formula  symmetry  functional  remark  highest Γ-point phonon frequency [1/cm]  expt.
calcium pyroniobate (Ca2Nb2O7)  Cc, no. 9  r2SCAN meta-GGA  without LO-TO splitting  885  -
ZnGeCl4  P21/c, no. 14  r2SCAN+D4  without LO-TO splitting  314  -
scheelite-type scandium vanadate  -  r2SCAN meta-GGA  without LO-TO splitting  839  highest zone-centre phonon = 826.1 cm⁻¹ (powder, Raman)
TaTiBaKO6  R3m, no. 160  r2SCAN meta-GGA  without LO-TO splitting  848  -
RbIO3  R3m  HSE06 hybrid DFT  without LO-TO splitting  793  -
VAlCa2O6  C2/m, no. 12  r2SCAN meta-GGA  without LO-TO splitting  840  -
scandium oxybromide (ScOBr)  Pmmn, no. 59  r2SCAN+D4  without LO-TO splitting  581  -
KSeO2F  P21/m  HSE06 hybrid DFT  without LO-TO splitting  936  -
GaCs3F6  I4/m, no. 87  r2SCAN meta-GGA  without LO-TO splitting  524  -
cesium tetrafluoroarsenate(III) (CsAsF4)  P21, no. 4  r2SCAN meta-GGA  without LO-TO splitting  650  -
Hf2LiCsS5  C2/m, no. 12  r2SCAN+rVV10  without LO-TO splitting  366  -
LiGa3O2F6  P-3m1  r2SCAN meta-GGA  without LO-TO splitting  644  -